Simulation summary

BNbO4 (space group I-4); hybrid DFT (HSE06); average volume per atom 18.0 Å^3/atom [expt.: BNbO4 (I41/amd): volume = 8.81 Å³/atom (diffraction)]
BaAuO2 (space group C2/m); hybrid DFT (HSE06); calculated bandgap 2.72 eV
V5Pd (space group Cmmm), -2.25% strain along the [001] axis, no transverse cell relaxation; hybrid DFT (HSE06); frequency of the lowest Γ-point optical mode (negative values denote imaginary frequencies) 151.2 cm⁻¹
NbWRu6Si4 (space group I4/mmm), uniaxial strain ε = +0.5% along [001]; HISS; calculated bandgap 0.00 eV
W2Ru6AlGa3 (space group I4mm); DFT (PBEsol); heat of formation -0.30 eV/atom
KSnFI2 (space group P21/m), (001) biaxial strain, ε = +1.5%; GW (G₀W₀@r2SCAN); calculated E_g (direct) 3.971 eV
Al5As4Sb (space group R3m), constrained to the Ga5As4Sb lattice; GFN1-xTB (tight binding) (remark: without LO-TO splitting); highest optical phonon frequency at Γ 337 cm⁻¹
TaRu5Si4 (space group P4/mmm), (110) biaxial strain, ε = -1.5%; SevenNet-0 (machine-learned potential); average volume per atom 13.3 Å^3/atom
PtPd2 (space group Cmcm), uniaxial strain ε = -3% along [001]; EAM (force field); average volume per atom 14.6 Å^3/atom
YLiO2 (space group R-3m); hybrid DFT (HSE06); calculated E_g (direct) 4.991 eV; median photon energy hν for optical transitions 10.84 eV
CsOsF6 (cesium hexafluoroosmate(V)) (space group R-3m); DFT (LDA); average volume per atom 16.4 Å^3/atom
ZrIn2Ga (space group P4/mmm); hybrid DFT (HSE06); DOS near E_F (about ±0.2 eV) 0.334 states/eV per atom; average electron speed at the Fermi level 7.186 10⁵ m/s
ZrTiNiSi3 (space group Amm2); DFT (r2SCAN); frequency of the lowest Γ-point optical mode (negative values denote imaginary frequencies) 92.20 cm⁻¹
Pb6CdTe7 (space group I4/mmm); DFT (r2SCAN); average volume per atom 34.0 Å^3/atom
ZrPd3Au2 (space group Cmmm), (001) biaxial strain, ε = -1%; DFT (r2SCAN) (remark: without LO-TO splitting); highest optical phonon frequency at Γ 200 cm⁻¹
Nb5VC6 (space group P-3m1); r2SCAN+rVV10; DOS near E_F (about ±0.4 eV) 0.388 states/eV per atom
GeTa3C3Sn (space group Amm2); hybrid DFT (HSE06); calculated bandgap 0.00 eV
Mn2FeZn (space group P4/mmm); hybrid DFT (HSE06) (remark: doubtful: it relaxed to a cell whose proportions differ from the given one's by over 8%); DOS near E_F (about ±0.2 eV) 0.264 states/eV per atom; spin polarization P close to the Fermi level -1.55 %; Hill-averaged shear modulus G_H 54.85 GPa; E_VRH 136.0 GPa; elastic modulus C11 139.3 GPa; elastic modulus C12 32.59 GPa
BaO3 (space group Aea2), under an applied pressure of 10 GPa; hybrid DFT (HSE06); frequency of the lowest Γ-point optical mode (negative values denote imaginary frequencies) -50.69 cm⁻¹
PbCd3Se3Te (space group Pmm2); DFT (PBEsol); calculated E_g (direct) 1.569 eV
HgCdS2 (space group Cm), constrained to the HgZnS2 lattice; DFT (PBEsol) (remark: without LO-TO splitting); highest optical phonon frequency at Γ 358 cm⁻¹
InGa7Se6S2 (space group P3m1), under an applied pressure of 1.5 GPa; r2SCAN+D3(BJ) (remark: without LO-TO splitting); highest optical phonon frequency at Γ 336 cm⁻¹
Cd3PBrI2 (space group Pm); AM05; calculated E_g (direct) 1.304 eV
Ta3Nb3As3Sb2P (space group C2), under an applied pressure of 6 GPa; PET-MAD-S 1.6 (machine-learned potential); frequency of the lowest Γ-point optical mode (negative values denote imaginary frequencies) 85.47 cm⁻¹